{"formula": "Y4La", "sg": "I4/m", "xc": "PBEsol", "formation energy from the elements [eV/atom]": 0.03}
{"formula": "AuZn5", "sg": "F-43m", "xc": "HSE06", "remark": "doubtful: it includes the strain energy of another functional's geometry", "formation energy from the elements [eV/atom]": 0.00}
{"formula": "SnPt2Mn", "sg": "Fm-3m", "xc": "OFR2", "formation energy from the elements [eV/atom]": -0.37}
{"formula": "alpha-BaZrP2O8", "sg": "C2/m", "xc": "r2SCAN", "formation energy from the elements [eV/atom]": -3.14}
{"formula": "1T-TaS2", "sg": "P-3m1", "xc": "r²SCAN+D3(BJ)", "formation energy from the elements [eV/atom]": -1.26, "observed": "TaS2 (phase not stated): formation enthalpy -84.6 kcal/mol (298 K)"}
{"formula": "Zr2TiGe6", "sg": "C222", "xc": "BLYP", "formation energy from the elements [eV/atom]": -0.25}
{"formula": "CuPd", "sg": "R-3m", "xc": "RPA@r²SCAN", "formation energy from the elements [eV/atom]": -0.13, "observed": "CuPd (Pm-3m): formation enthalpy -25.3 kJ/mol"}
{"formula": "Zr3PO", "sg": "R-3", "xc": "revTPSS", "remark": "doubtful: it includes the strain energy of another functional's geometry", "formation energy from the elements [eV/atom]": -1.57}
{"formula": "UNi2In", "sg": "Fm-3m", "xc": "MS0", "formation energy from the elements [eV/atom]": 0.03}
{"formula": "SrY2Cl8", "sg": "P4/mmm", "xc": "SevenNet-l3i5 (machine-learned potential)", "formation energy from the elements [eV/atom]": -2.29}
{"formula": "HfZr2Pt2NiAl3", "sg": "Ima2", "xc": "PBEsol", "formation energy from the elements [eV/atom]": -0.92}
{"formula": "C8H6Cl4", "sg": "P-1", "xc": "r²SCAN+D3(BJ)", "formation energy from the elements [eV/atom]": -0.19}
{"formula": "Ga3InN4", "sg": "Pmm2", "xc": "PBEsol+D3(BJ)", "formation energy from the elements [eV/atom]": -0.43}
{"formula": "Al2CS", "sg": "I-42d", "xc": "SevenNet-l3i5 (machine-learned potential)", "formation energy from the elements [eV/atom]": -0.57}
{"formula": "Au3Mo", "sg": "Pmmn", "xc": "SevenNet-0 (machine-learned potential)", "remark": "doubtful: it relaxed to a cell whose proportions differ from the given one's by over 8%", "formation energy from the elements [eV/atom]": 0.20}
{"formula": "CGe14Si", "sg": "P3m1", "xc": "PET-OMat-S (machine-learned potential)", "formation energy from the elements [eV/atom]": 0.19}
{"formula": "AlZn3Sr2", "sg": "P-6m2", "xc": "r2SCAN", "formation energy from the elements [eV/atom]": -0.25}
{"formula": "Heusler AlRu2Ti", "xc": "HSE06", "formation energy from the elements [eV/atom]": -0.97}
{"formula": "Li2GaAlO4", "sg": "Pmn21", "xc": "PBEsol", "formation energy from the elements [eV/atom]": -2.44}
{"formula": "Sc2LiAgS4", "sg": "Ima2", "xc": "PBEsol", "formation energy from the elements [eV/atom]": -1.49}
{"formula": "Ta3Mo4", "sg": "R3m", "xc": "rSCAN", "remark": "doubtful: it includes the strain energy of another functional's geometry", "formation energy from the elements [eV/atom]": -0.14}
{"formula": "WNbSi3C5", "sg": "P3m1", "xc": "r2SCAN", "formation energy from the elements [eV/atom]": 0.05}
{"formula": "Ta2Ir5RuAl4", "sg": "I4/mmm", "xc": "MACE-MPA-0 (machine-learned potential)", "formation energy from the elements [eV/atom]": -0.83}
{"formula": "HfAgBaNaS4", "sg": "I-4", "xc": "PET-OMat-S (machine-learned potential)", "formation energy from the elements [eV/atom]": -1.34}